Simulation summary

We ran r2SCAN on Cs5Co9ZnAs10 (I-4) and found that its density is 5.90 g/cm³, its energy above competing phases is 33 meV/atom, its cohesive energy is 3.40 eV/atom and its states at Fermi level is 0.48 per eV per atom.

We ran r2SCAN on ZnNi₃O₇ (R3̄) and found that its volume is 10.0 Å³/atom.

When VCr₃Si (R3m) is calculated with r2SCAN, the magnetic moment is 0.00 μB/atom.

We ran r2SCAN+rVV10 on PaTe₅ (Cmcm) and found that its formation energy is -0.52 eV/atom.

When Pb₃Te₂Se (P3̄m1) (temperature: 300) is calculated with r2SCAN+rVV10, the lattice thermal conductivity along c at 300 K by the Boltzmann equation in r2SCAN is 1.27 W/(m K).

When CaO2 (C2/c) is calculated with r2SCAN, the shear modulus is 48 GPa and the Young's modulus is 123 GPa.

When sodium orthostannate (Na₄SnO₄) (P1̄) is calculated with r2SCAN, the lattice thermal conductivity along a at 300 K by the Boltzmann equation in r2SCAN is 3.19 W/(m K), the lattice thermal conductivity along b at 300 K by the Boltzmann equation in r2SCAN is 3.20 W/(m K), the lattice thermal conductivity along c at 300 K by the Boltzmann equation in r2SCAN is 2.96 W/(m K), the free path beyond which half of the heat is carried at 300 K by the Boltzmann equation in r2SCAN is 21.8 nm, the mean lattice thermal conductivity with one isotope of each element at 300 K by the Boltzmann equation in r2SCAN is 3.18 W/(m K) and the share of the heat-carrying phonons' scattering that is by four-phonon collisions at 300 K by the Boltzmann equation in r2SCAN is 8.0 %.

When Li₂ScMgSnSb (P3m1) is calculated with Boltzmann equation in r2SCAN, the share of the lattice thermal conductivity that is tunnelling between modes at 300 K by the Boltzmann equation in r2SCAN is 7.59 % and the mean width of the phonons, as a share of their frequency, at 300 K by the Boltzmann equation in r2SCAN is 5.60 %.

We ran phonons at Γ and the response to a field (r2SCAN+rVV10) on MgSb₂Te₂Se₂ (R3̄m) (temperature: 300, bands: hse06, carriers: electrons, doping: 19) and found that its static permittivity, as AMSET was given it is 68.1 and its polar phonon's effective energy is 21 meV.

When ordered W₀.₂₅Mo₀.₇₅Re (Pmm2) is calculated with anisotropic Eliashberg theory in PBEsol, the superconducting temperature by anisotropic Eliashberg theory is 16.0 K.

When Ba₂AuAs (Fm3̄m) (pair: As Au) is calculated with a learned potential, in random cells that it relaxed and DFT didn't, the ordering energy by a learned potential, in cells that it relaxed and DFT didn't is 78 meV per atom.

When hafnium carbodiimide (Hf(CN₂)₂) (Pbcn) is calculated with r2SCAN, the calculated band gap is 3.08 eV.

When BiTe₄I (P3m1) is calculated with r2SCAN, of the electrons alone, at long wavelengths, the refractive index is 4.086 and the birefringence is 1.659.

When the Ni₁₃O₁₄(21̄1̄3) surface (R3̄) is calculated with r2SCAN, the surface energy is 1.17 J/m2.

When theta-copper dialuminide is calculated with r2SCAN+rVV10, the shear modulus is 45 GPa and the Young's modulus is 119 GPa. Experimentally, it has a shear modulus of 41.4 GPa (4.2 K, ultrasonic pulse-echo) and a Young's modulus of 105 GPa (body-centred tetragonal).

We ran r2SCAN on Ba₃PbO (P6₃/mmc) and found that its volume is 33.6 Å³/atom. In the lab, Ba3PbO (Pm-3m) shows a volume of 32.54 Å³/atom (diffraction).

We ran HSE06 on tetragonal PbTiO3 (P4mm) (temperature: 300) and found that its lattice thermal conductivity along c at 300 K by the Boltzmann equation in HSE06 is 3.35 W/(m K). Experimentally, PbTiO3 (P4mm) has a thermal conductivity of 2 W/(m K) (single crystal).

We ran r2SCAN with spin-orbit coupling on c-trizirconium tetranitride (I4̄3d) (temperature: 300, doping: 20) and found that its conductivity mass with 10²⁰ electrons per cm³ at 300 K is 0.45 mₑ, its peak power factor with electrons at 300 K for 10 fs is 5.2 μW/(cm K²), its peak power factor with electrons at 300 K for 10 fs along the best axis is 5.2 μW/(cm K²), its conductivity mass with 10²⁰ holes per cm³ at 300 K is 0.86 mₑ, its peak power factor with holes at 300 K for 10 fs is 10.2 μW/(cm K²) and its peak power factor with holes at 300 K for 10 fs along the best axis is 10.2 μW/(cm K²).

When CsCuO (I4₁/amd) is calculated with r2SCAN, the density is 4.35 g/cm³, the energy above competing phases is 108 meV/atom and the cohesive energy is 3.44 eV/atom.

We ran r2SCAN+rVV10 on LiNiGa₂ (P4/mmm) and found that its volume is 12.7 Å³/atom.

We ran r2SCAN on MgIn (Fd3̄m) and found that its ratio of the second-greatest to the greatest of the three principal plasma energies is 1, its share of sunlight that a flat surface absorbs is 12 %, its transmittance of daylight through a film 10 nm thick is 18 %, its plasmonic quality −ε1/ε2 at 633 nm is 1.98, its reflectance at 633 nm is 86 % and its contrast of the reflectance between polarisations at 633 nm is 0 points.

When ordered Mg₀.₅Hg₀.₂₅Zn₀.₂₅Se (I4̄2m) is calculated with r2SCAN+rVV10, the shear modulus is 18 GPa and the Young's modulus is 49 GPa.

When Zn₆As₂Se₃ (I4̄m2) is calculated with HSE06, the calculated band gap is 1.05 eV.

We ran HSE06 on Cs₂TlInAs₂ (Ibam) and found that its calculated band gap is 0.53 eV.